Calculated properties

- BaTiO3 (space group R-3): MACE-MPA-0 (machine-learned potential) V/N 14.7 Å3/atom; vs experiment: BaTiO3 (R3m): volume = 12.83 Å³/atom (diffraction)
- AlInO2Cl2 (space group Pmm2): optB88-vdW V/N 17.3 Å3/atom
- Na2CdSnTe4 (space group I-4): DFT-r2SCAN V/N 38.4 Å3/atom
- barium triselenide (space group Cmcm): optB86b-vdW V/N 32.5 Å3/atom; vs experiment: BaSe3 (P-421m): volume = 28.15 Å³/atom (diffraction)
- NbRhIr2 (space group P4/mmm): SevenNet-l3i5 (machine-learned potential) V/N 15.1 Å3/atom
- silver selenogallate (space group P-4m2): LAK V/N 26.3 Å3/atom; vs experiment: AgGaSe2 (I-42d): volume = 24.42 Å³/atom (diffraction)
- K2BaSrI6 (space group R3), -1% isotropic strain within the (0001) plane: PET-MAD-S 1.6 (machine-learned potential) V/N 50.1 Å3/atom
- Al5PAs2Sb2 (space group Imm2): DFT-HSE06 V/N 24.8 Å3/atom
- Ti4Ir (space group I4/m): vdW-DF-cx V/N 15.7 Å3/atom
- Mo3TiC2Sn2 (space group P3m1): TM V/N 14.6 Å3/atom
- MgSbS2Cl (space group C2/m): mBEEF V/N 23.6 Å3/atom
- MoNi (space group P4/nmm): AM05 V/N 12.9 Å3/atom
- CdHgZn2S4 (space group R3m): r2SCAN+D3(BJ)-ATM V/N 22.2 Å3/atom
- LaScSe3 (space group Pnma): PET-OMat-S+D3(BJ) (machine-learned potential) V/N 25.0 Å3/atom
- Pb4SeS2Te (space group C2/m): vdW-DF3-opt2 V/N 29.0 Å3/atom
- NbSi3CGe3 (space group Pmm2): DFT-r2SCAN V/N 18.9 Å3/atom